Computed values

| Compound | Space group | Case | Method | Remark | Result | observed |
|---|---|---|---|---|---|---|
| AlNiCo | Cm | +2% biaxial strain in the (001) plane | LDA | - | theoretical bandgap 0.00 eV | - |
| NbInO4 | Cmmm | - | LDA | - | formation energy -2.52 eV/atom | - |
| In6P2AsSb3 | Pmm2 | - | r²SCAN | without LO-TO splitting | highest optical phonon frequency at Γ 290 cm⁻¹ | - |
| MnIr | P4/mmm | -3% uniaxial strain along [110] | LDA | - | theoretical bandgap 0.00 eV | - |
| SiSn | P3m1 | -1% biaxial strain in the (0001) plane | LDA | - | me* 0.19 m_e | - |
| CdCl2-type NiCl2 | R-3m | -1% biaxial strain in the (0001) plane | PBE+D3(BJ) | - | mh* (harmonic average over directions) 1.210 m_e; largest atomic spin magnetic moment 1.440 μB; ΔE vs. the undeformed cell 1.720 meV atom⁻¹; average in-plane normal stress (+ tensile, − compressive) -1.240 GPa | unstrained NiCl2 (CdCl2 type, R-3m): ordered moment 2.11 μB (for Ni) |
| 1T-PtSe2 | P-3m1 | - | LDA | - | mean density of states in a window of roughly ±0.2 eV centred on EF 0.252 states/eV per atom; mean Fermi speed 4.771 10⁵ m/s | - |
| Sr2HfTiO6 | P4/mmm | at 10 GPa | RPBE | - | me* 0.63 m_e | - |
| 2H-WSe2 | P63/mmc | -1.2% biaxial strain in the (0001) plane | GW (G0W0 from PBE) | - | theoretical bandgap 1.25 eV | unstrained WSe2 (P63/mmc): band gap 1.2 eV (indirect) |
| 3R-MoSe2 | R3m | -3% biaxial strain in the (0001) plane, other dimensions held | PBE+D3(BJ) | - | theoretical bandgap 0.74 eV | MoSe2 (3-layer polytype, R3m): optical gap 1.4 eV (nanostructure, 2 layers, 4 K, photoluminescence) |
| MnPBr | Pca21 | spins ferromagnetic | GGA-PBEsol | - | mean density of states in a window of roughly ±0.4 eV centred on EF 0.726 states/eV per atom; spin polarization near the Fermi level -75.27 %; largest atomic spin magnetic moment 1.170 μB | - |
| Cu2Pt | P-3m1 | - | LDA | - | mean density of states in a window of roughly ±0.2 eV centred on EF 0.354 states/eV per atom | - |
| WMoS4 | Cm | -3.6% biaxial strain in the (100) plane | GFN1-xTB (tight binding) | - | mh* (harmonic average over directions) 0.907 m_e; ΔE vs. the undeformed cell 32.09 meV atom⁻¹; average in-plane normal stress (+ tensile, − compressive) -8.838 GPa | - |
| KH2PO3S | Cm | +1% biaxial strain in the (010) plane | PBE0@PBE | - | theoretical direct gap Eg,dir 6.771 eV | - |
| wurtzite CdSe | P63mc | - | SevenNet-l3i5 (machine-learned potential) | - | shear modulus (VRH average) 13.20 GPa; Young's modulus (Voigt–Reuss–Hill average) 36.06 GPa; elastic stiffness constant C11 62.80 GPa; elastic stiffness constant C12 38.52 GPa; elastic stiffness constant C13 31.81 GPa; elastic stiffness constant C33 72.72 GPa | shear modulus 15.3 GPa, Young's modulus 42 GPa, C11 74.1 GPa (hexagonal, single crystal, constant electric field), C12 45.16 GPa (hexagonal, single crystal, 298 K), C13 39.3 GPa (single crystal, 298 K), C33 81.7 GPa (hexagonal, 298 K, ultrasound) |
| FeBi2LaO6 | R3 | - | GGA-PBE | - | magnetization M 0.50 μ_B/atom | - |